Calculated properties

With HSE12, we obtain for LiAg₃Ru₂O₆ (space group C2/m) a magnetization M of 0.33 μB per atom.
Calculations on a neutral interstitial H atom (Hᵢ) in CoPbO₆At (space group P312) (27-atom supercell) with PBEsol+U (remark: doubtful: the run may have ended in a false, metastable or unconverged electronic or spin state) yield a net spin magnetization integrated over the cell of 7.001 μB and a highest spin moment of any atom of 2.612 μB.
Calculations on a (101) slab of CoIn₂ (space group I4/mcm) (film thickness 6.3 Å) with DFT-HSE06 yield a mean density of states in a window of roughly ±0.2 eV centred on EF of 0.301 states/eV per atom and a spin polarization around the Fermi energy of 15.27 %.
With DFT-r2SCAN, we obtain for a (001) slab of In₂O₃ (space group C2/m) (film thickness 19.8 Å) a conduction band minimum below the vacuum level of 5.36 eV. In experiments on In2O3 (Ia-3), the electron affinity is 4.5 eV.
Calculations on CaRuSn (space group P4/nmm) with PET-OMAD-S (machine-learned potential) yield an incompressibility of 58 GPa.
Calculations on Ca₂Ni₂Ge (space group C2/c) with DFT (LDA) yield a calculated band gap of 0.00 eV.
Calculations on a neutral Te vacancy (site 2 of 7) in Cd2Hg3Zn2Te7 (space group Cm) (42-atom cell) with HISS (remark: doubtful) yield a calculated largest energy gap near the Fermi level of 0.575 eV.
With optB86b-vdW+U, we obtain for Na₂FeBr₄ (space group Cmmm) a calculated largest energy gap near the Fermi level of 3.322 eV and a calculated HOMO-LUMO energy gap ΔEHL of 3.322 eV.
With vdW-DF3-opt1, we obtain for the (100) surface of CdZn2O3 (space group I-4m2) (9.9 Å film) an IP of 5.82 eV.
With SevenNet-l3i5 (machine-learned potential), we obtain for a neutral native O interstitial (Oᵢ) in double perovskite Sr₂GdRuO₆ (40-site supercell, all Δμ = 0 relative to the elemental phases) (remark: not the ground state) a formation enthalpy of 1.02 eV.
With DFT-HSE06, we obtain for CaFe₂Si₂ (space group I4/mmm) a magnetization M of 0.96 μB per atom.
With DFT-PBEsol, we obtain for Ga replacing Sn (Ga_Sn) in SnSi₅C₆ (space group P4̄m2) (1 out of 4) a calculated largest energy gap near the Fermi level of 0.953 eV and a calculated HOMO-LUMO energy gap ΔEHL of 0.000 eV.
With PBE0@PBE, we obtain for a (101̄0) slab of hexagonal CdTe (film thickness 15.8 Å) a calculated band gap of 2.46 eV. When CdTe (P63mc) is measured, the band gap is 1.47 eV (film, UV-Vis absorption).
With DFT (LDA), we obtain for Mg₃NiPd₂Ga₃ (space group P6̄2m) (remark: doubtful: it includes the strain energy of another functional's geometry) a ΔEf of -0.52 eV/atom.
Calculations on a (101) slab of FeBi₂ (space group I4/mcm) (film thickness 4.4 Å) with PBEsol+DMFT yield a largest persistent d-electron local moment in the paramagnet of 2.250 μB and an instantaneous d-shell moment (maximum over sites) of 2.551 μB.
With DFT-HSE06, we obtain for K2CdGeO4 (space group I-4) a calculated band gap of 4.05 eV.
With DFT-PBEsol, we obtain for Ta₃Pd (space group Cmmm) an incompressibility of 214 GPa.
Calculations on Li replacing Zn (Li_Zn) (site 3 of 3) in ordered Mg₀.₂₅Zn₀.₇₅S₀.₇₅Te₀.₂₅ (space group Pm) (8.33% Li doping) with DFT-HSE06 yield a calculated largest energy gap near the Fermi level of 1.811 eV and a calculated HOMO-LUMO energy gap ΔEHL of 0.000 eV.
With MACE-MPA-0 (machine-learned potential), we obtain for Ti₂Cr₂C₃ (space group R3̄m) a frequency of the lowest Γ-point optical mode (negative values denote imaginary frequencies) of 91.30 1/cm.
With DFT-PBEsol, we obtain for ordered W₀.₇₅Mo₀.₂₅N (space group Pmn2₁) a mean density of states in a window of roughly ±0.4 eV centred on EF of 0.511 states/eV per atom, a VRH shear modulus G of 176.8 GPa, a Young's modulus E in the Hill approximation of 461.8 GPa, a polycrystalline Poisson's ratio ν (Hill average) of 0.306, a longitudinal wave velocity of the polycrystalline aggregate of 6.593 km s⁻¹ and a transverse elastic wave velocity in the polycrystal of 3.483 km s⁻¹.
With DFT-HSE06, we obtain for a neutral Cd vacancy in Pb4Cd2Se5Te (space group P-3m1) (36-atom cell) a calculated largest energy gap near the Fermi level of 1.048 eV and a calculated HOMO-LUMO energy gap ΔEHL of 0.000 eV.
With r2SCAN+rVV10, we obtain for a neutral Ti-on-Sc antisite (Ti_Sc) in ScTi₂Ir₉ (space group P4/mmm) (48-atom supercell) a mean density of states in a window of roughly ±0.4 eV centred on EF of 0.782 states/eV per atom.
With SCAN+rVV10, we obtain for Ga₂Al₅N₇ (space group C2/m) (remark: doubtful) a hole eff. mass (directional harmonic avg.) of 0.768 m₀.
Calculations on Ce replacing Zr (Ce_Zr) in ZrGeO₄ (space group I4₁/a) (1 out of 4) with DFT-HSE06 yield a calculated largest energy gap near the Fermi level of 3.721 eV and a calculated HOMO-LUMO energy gap ΔEHL of 3.721 eV.